First-principles data

We ran GGA-PBEsol on Cu2 Ge1 O4 (Fddd, no. 70) (+2% (110) biaxial strain, out-of-plane dimension fixed) (remark: doubtful: it relaxed to a cell whose proportions differ from the given one's by over 8%) and found that its largest local spin magnetic moment μ_spin is 0.544 Bohr magnetons, its strain energy per atom is 6.182 meV/atom and its average in-plane stress (tensile positive) is 4.396 GPa. As measured, Cu2 Ge1 O4 (I41/amd) has an ordered moment of 0.89 μB (for Cu, roughly, at 2 K, by neutron diffraction, on a powder).
We ran r2SCAN+rVV10 on As2 S1 Se1 Te1 (P2/m, no. 10) and found that its V/N is 23.9 Å³ per atom.
When Ba1 Pt2 Sn2 (I4/mmm, no. 139) is calculated with r²SCAN, the V/N is 25.5 Å³ per atom.
We ran DFT-LDA on 3R-MoSe2 (R3m) (-3% uniaxial strain along [11-20], other dimensions held) and found that its theoretical band gap is 0.91 eV. As measured, MoSe2 (3-layer polytype, R3m) has an optical gap of 1.51 eV (nanostructure, 2 layers, photoluminescence).
We ran AM05 on F6 Mn1 Ti1 (R-3, no. 148) and found that its largest local spin magnetic moment μ_spin is 4.555 Bohr magnetons.
When In1 Sb1 Se3 (Cmc21, no. 36) is calculated with PET-OMat-S+D3(BJ) (machine-learned potential), the V/N is 26.2 Å³ per atom.
We ran PET-OMat-S+D3(BJ) (machine-learned potential) on Mg1 Te1 (R-3m, no. 166) (+2% uniaxial deformation along [11-20], cell otherwise fixed) and found that its lowest optical phonon frequency at Γ (imaginary shown as negative) is 60.97 cm^-1.
We ran GGA-PBEsol on Ba3 Se4 Sr3 Te2 (C2, no. 5) and found that its lowest optical phonon frequency at Γ (imaginary shown as negative) is 59.08 cm^-1, its average high-frequency dielectric constant is 5.756 and its polarization-averaged long-wavelength refractive index is 2.399.